DFT results

Compound, Space group, System, Method, Remark, Result, expt.
ordered Cd0.25Zn0.75S0.75Te0.25, #160, "neutral native zinc interstitial (Zn_i), 32-atom cell", evGW0@r2SCAN, -, theoretical largest energy gap near the Fermi level 2.735 eV; theoretical occupied-unoccupied gap 2.735 eV, -
Rh2Al5, P63/mmc, "Pt substituting for Rh (9-fold site), 1 in 8", HSE06 hybrid DFT, -, substitutional energy 0.29 eV, -
cesium rubidium iridium oxide (CsRb2IrO4), #119, "neutral native oxygen interstitial (O_i), 32-atom cell", DFT (PBEsol), -, net spin magnetization integrated over the cell 8 μ_B; highest spin moment of any atom 0.743 μ_B, -
A15 Ta3Au, Pm-3n, "Mn substituting for Au, 1 in 8", DFT (PBEsol), -, DOS within ~0.4 eV of EF 1.021 states/eV per atom, -
La2Au7Al3, P2/m, "Si substituting for Al (next to 2 Al and 6 Au), 1 in 6", vdW-DF-C09, -, DOS within ~0.4 eV of EF 0.436 states/eV per atom, -
ordered Sn0.25Ge0.75, #44, "(010)-oriented surface, 6.8 Å film, hydrogen-capped", DFT-LDA, -, DOS within ~0.2 eV of EF 0.030 states/eV per atom, -
Ba-Pt-Ga compound BaPt2Ga2, #139, -, vdW-DF, -, DOS within ~0.4 eV of EF 0.522 states/eV per atom, -
yttrium manganese chromium silicide (YMnCrSi2), #119, "neutral missing chromium atom (V_Cr), 25-atom cell", DFT (PBEsol), -, DOS within ~0.4 eV of EF 0.744 states/eV per atom; near-EF spin polarization -18.37 %; net spin magnetization integrated over the cell 3.429 μ_B; highest spin moment of any atom 2.057 μ_B, -
HfSn3S4Se4, Cm, "sheet, 1 layer", DFT-LDA, -, theoretical VBM–CBM gap 0.30 eV, -
tantalum iridium oxide (TaIrO4), #12, "(100)-oriented surface, 11.9 Å film", HSE06 hybrid DFT, -, mean nearest-neighbor separation 1.930 Å; film thickness measured between the outermost atomic centers 10.70 Å; smallest interatomic separation 1.780 Å, -
Y2VAsO8, I-4, -, r2SCANh, -, theoretical VBM–CBM gap 4.35 eV, -
Sc2PTe2, -, "Cl substituting for Te in a sheet, 7.14% Cl", SG4, -, DOS within ~0.4 eV of EF 0.438 states/eV per atom, -
V-Al compound V5Al3, #139, -, r2SCAN meta-GGA, -, volume 13.9 A^3/atom, -
Au-Ag-Zn compound Au2AgZn, #166, "(11-20)-oriented surface, 5.8 Å film", DFT-LDA, doubtful: it includes the strain energy of another functional's geometry, surface energy γ 1.67 J/m², -
MoMnGaC, P-3m1, "(11-20) surface, 5.9 Å film", r2SCAN+rVV10, doubtful: it includes the strain energy of another functional's geometry, surface energy γ 2.41 J/m², -
NaPS3, P21/m, -, HSE06 hybrid DFT, -, theoretical largest energy gap near the Fermi level 3.218 eV; theoretical occupied-unoccupied gap 3.218 eV, -
CdZn7S6Te2, Cm, "neutral Cd interstitial, 32-atom cell", r2SCAN meta-GGA, -, largest host-atom relaxation distance 0.373 Å, -
Fe-Ir-Ga compound FeIrGa, #189, "(10-10)-oriented surface, 16.4 Å film", HSE06 hybrid DFT, -, DOS within ~0.2 eV of EF 0.255 states/eV per atom; near-EF spin polarization -7.67 %; highest spin moment of any atom 3.532 μ_B, -
ordered WSe1.5Te0.5, #156, -, r2SCAN+rVV10, -, lattice parameter a 3.362 Å; c-axis length 26.87 Å, -
ZnGa2SnN4, Pmm2, "neutral N interstitial, 32-atom cell", r2SCAN meta-GGA, -, largest host-atom relaxation distance 0.715 Å, -
Sr-Pd-Al compound SrPd2Al, #59, -, PET-MAD-S 1.6 (machine-learned potential), -, shear modulus (VRH average) 23.15 GPa; Hill Young's modulus EH 61.05 GPa; Poisson's ratio (Voigt–Reuss–Hill average) 0.318; longitudinal acoustic velocity (polycrystalline average) 3.758 km/s; S-wave velocity of the polycrystalline material 1.940 km/s; Debye temperature (elastic) 230.4 K, -
cesium indium vanadium chloride (CsInVCl6), #149, "neutral missing chlorine atom (Va_Cl), 27-atom cell", HSE06 hybrid DFT, not the ground state, theoretical largest energy gap near the Fermi level 1.674 eV; theoretical occupied-unoccupied gap 0.684 eV; net spin magnetization integrated over the cell 8 μ_B; highest spin moment of any atom 2.481 μ_B, -
calcium chloride, #136, -, HSE06 hybrid DFT, -, volume 28.9 A^3/atom, CaCl2 (Pnnm): volume = 28.09 Å³/atom (diffraction)
Ta-Cu-Pt compound TaCuPt6, #123, -, SevenNet-0 (machine-learned potential), -, volume 15.5 A^3/atom, -
hafnium gold tin nitride (Hf4AuSnN2), #187, -, r2SCAN+SOC, doubtful: it includes the strain energy of another functional's geometry, E_form -1.16 eV/atom, -
Mg3Sn5O8, Cmm2, "sheet, 2 layers", rev-vdW-DF2, -, conduction-band effective mass 3.15 mₑ, -
MgAg2SiS4, I-42m, "(100) surface, 13.7 Å film", MS0, -, valence band maximum below the vacuum level 6.45 eV, -
Mn-Au-Zn compound MnAuZn2, #119, "neutral manganese-on-zinc antisite (Mn_Zn) (site 2 of 2), 32-atom cell, from the pure elements", PET-OMat-S (machine-learned potential), -, E_f 0.54 eV, -
Cr-Mn compound Cr5Mn, -, "(100)-oriented slab, about 13 Å thick ({100} on the underlying cubic axes)", BEEF-vdW, doubtful, electron work function 4.01 eV, -
Ta2NbMoB4, Amm2, "neutral He interstitial, 24-atom cell", DFT-LDA, -, DOS within ~0.4 eV of EF 0.357 states/eV per atom, -
molybdenum diphosphide, #36, "selenium on the molybdenum site (Se_Mo), 1 in 12", HSE06 hybrid DFT, -, substitutional energy 4.98 eV, -
super-Cmcm indium antimonide, -, "phosphorus on the antimony site (P_Sb) (6-fold site), 1 in 12", r2SCAN meta-GGA, -, substitutional energy 0.27 eV, -